First-principles data

| crystal | space group | system | functional | remark | result | experimental value |
|---|---|---|---|---|---|---|
| tetragonal Y5Sb4Se | #87 | spin-orbit: if heavy | the Boltzmann equation for a metal (r²SCAN, scaled by Ziman's formula, with PBEsol's spin-orbit correction) | - | phonon-limited resistivity at 77 K from the Ziman formula (r2SCAN, including any spin-orbit correction) 3.60 μΩ cm | - |
| orthorhombic Zr2O(111) surface | #58 | - | r2SCAN meta-GGA | - | workfunction 3.54 eV | - |
| monoclinic Ba3LaZr2Ti2N8 | #8 | - | r²SCAN+rVV10 | - | width of the transparency window above the lowest plasmon 0.01 eV; width of the energy window where the principal components of Re ε differ in sign 0.13 eV; chroma in the L*a*b* color space 7; CIE 1976 lightness (L*) 56; a* value -5; b* -6 | - |
| hexagonal Ta2IrAl3 | #194 | - | r2SCAN meta-GGA | - | V/N 15.2 A^3/atom | - |
| delafossite copper(I) aluminate | #166 | temperature: 300, mass of: Cu, mass: 27.0 | Boltzmann equation in r²SCAN, with Cu's mass set to 27 | - | directionally averaged κL at 300 K from the r2SCAN phonon BTE with one element's mass altered 66.86 W/(m K); maximum directional κL at 300 K from the r2SCAN phonon Boltzmann transport equation with one element's mass modified 82.93 W/(m K); lowest directional κL at 300 K (r2SCAN, phonon BTE, mass of one element altered) 58.83 W/(m K); r2SCAN-BTE phonon thermal conductivity anisotropy factor (highest/lowest direction) at 300 K after changing the atomic mass of one element 1.41; orientationally averaged lattice thermal conductivity κl at 300 K with monoisotopic elements and mass substitution on one species (Peierls–Boltzmann equation, r2SCAN) 67.39 W/(m K); mean phonon Γ/ω at 300 K (r2SCAN BTE, atomic mass of one species altered) 1.38 % | - |
| ZnBe2Se3 | Cc | - | r²SCAN+rVV10 | - | formation energy from the elements -0.89 eV/atom | - |
| trigonal Re2AgB3 | #164 | - | r²SCAN+rVV10, with independent particles | - | 193 nm k value of the film 2.05; index of refraction of the film at 193 nm 2.02; thickness for OD 3 at 193 nm 51 nm | - |
| orthorhombic InAl2Sb3(100) surface | #38 | - | r²SCAN+rVV10 | - | E_surf 0.62 J/m² | - |
| tetragonal Be4Sc2CO2N2 | #139 | - | r2SCAN meta-GGA | - | theoretical E_gap 0.00 eV | - |
| triclinic Sr8Be2GeSi5B4O28 | #1 | - | HSE06 hybrid DFT | - | theoretical E_gap 6.53 eV | - |
| triclinic Mg4HfN4 | #2 | - | HSE06 hybrid DFT | - | theoretical E_gap 2.34 eV | - |
| tetragonal Mg2HgAs2 | #142 | - | r2SCAN meta-GGA | - | formation energy from the elements -0.43 eV/atom | - |
| orthorhombic LiAgBi2O4 | #45 | - | optB86b-vdW | - | formation energy from the elements -1.20 eV/atom | - |
| rock-salt PbTe | Fm-3m | - | HSE06 hybrid DFT | - | V/N 34.7 A^3/atom | volume 33.73 Å³/atom (diffraction) |
| ScAl2C2 | P-3m1 | spin-orbit: if heavy | isotropic Eliashberg theory in r²SCAN | - | Tc (iso. Eliashberg, r2SCAN, incl. any SOC correction) 0.3 K | - |
| rock-salt samarium monobismuthide | - | - | r2SCAN meta-GGA | - | modulus of elasticity in shear 35 GPa; Young modulus 87 GPa | - |
| HfTiO4 | I41/amd | - | PBE0, of the electrons alone, at long wavelengths | - | optical anisotropy Δn 0.159; optical index n 2.069 | HfTiO4 (orthorhombic, Pbcn): refractive index 2.08 (film, at 550 nm, as deposited, XPS Hf:Ti 0.48:0.52) |
| SmB3O6 | C2/c | - | HSE06 hybrid DFT | 4f levels left out | theoretical minimum vertical gap between the valence and conduction bands 7.54 eV; theoretical Eg^SOC 7.43 eV | - |
| Sc2MoC2Se | P-3m1 | - | r2SCAN meta-GGA | - | magnetization M 0.00 μ_B/atom | - |
| tetragonal Na4NpO5 | #87 | - | r²SCAN+U | - | density ρ 5.28 g/cc; energy relative to competing phases -56 meV per atom | - |
| rhombohedral CdIn | #166 | - | r²SCAN+rVV10 | - | density ρ 7.98 g/cc; energy relative to competing phases 24 meV per atom; cohesive energy per atom 1.96 eV/atom; total DOS at the Fermi energy 0.32 per eV per atom | - |
| Zn3Sb2Se6 | I-43m | - | HSE06 hybrid DFT | - | theoretical E_gap 2.79 eV | - |
| MgCo2O4 | P2/m | - | r²SCAN, quasi-harmonic to first order | - | mean linear thermal expansion coefficient at 300 K from r2SCAN 7.3 ppm/K; average linear thermal expansion coefficient from 300 to 1000 K calculated with r2SCAN 9.2 ppm/K; Grüneisen γ (300 K, r²SCAN) 1.17; αV BT (300 K, r²SCAN) 3.62 MPa/K | - |
| γ-trizinc bis(orthophosphate) | - | - | r2SCAN meta-GGA | - | formation energy from the elements -2.10 eV/atom | Zn3(PO4)2 (phase not stated): formation enthalpy -2899.5 kJ/mol, or -2.3116 eV/atom (298 K) |
| rhombohedral BeAl3As3Te | #160 | - | r2SCAN meta-GGA | - | r2SCAN electronic dielectric constant 7.97 | - |
| CsPbSb | P3m1 | - | r2SCAN meta-GGA | - | V/N 43.4 A^3/atom | - |
| tetragonal ordered GaSb0.5P0.5 | #122 | - | r2SCAN meta-GGA | - | κph,a (300 K, r2SCAN BTE) 28.51 W/(m K); b-axis lattice thermal conductivity at 300 K from the Boltzmann transport equation with r2SCAN 28.51 W/(m K); c-axis lattice thermal conductivity at 300 K from the Boltzmann transport equation with r2SCAN 25.44 W/(m K); mean free path above which phonons carry half of the heat at 300 K (Boltzmann transport, r²SCAN) 293.0 nm; isotopically pure average lattice thermal conductivity at 300 K (r2SCAN, BTE) 28.59 W/(m K); relative weight of four-phonon processes in the scattering of heat-conducting phonons at 300 K (r2SCAN Boltzmann transport) 13.5 % | - |
| Hf2O | P-31m | (11-22) surface | DFT (PBEsol) | - | workfunction 3.47 eV | - |
| cubic Cs2Ba2Mg7Ga4F24 | #227 | - | r2SCAN meta-GGA | - | V/N 14.1 A^3/atom | - |
| orthorhombic MoPt2 | #71 | - | DFT (PBEsol) | - | electron-phonon resistivity at 300 K along the direction of highest conductivity 8.90 μΩ cm; ρ_max/ρ_min over crystal directions 2.79; ρph(77 K) from Ziman's resistivity formula 2.28 μΩ cm; phonon-limited TCR at 300 K 0.359 % per K; electron mean free time in the Drude model at 300 K 9.4 fs; DFT-PBEsol intraband plasma frequency 6.06 eV | - |
| triclinic K4TeO5 | #2 | - | r2SCAN meta-GGA | - | V/N 16.7 A^3/atom | - |
| orthorhombic RhTl3 | #62 | - | r2SCAN meta-GGA | - | modulus of elasticity in shear 18 GPa; Young modulus 48 GPa | - |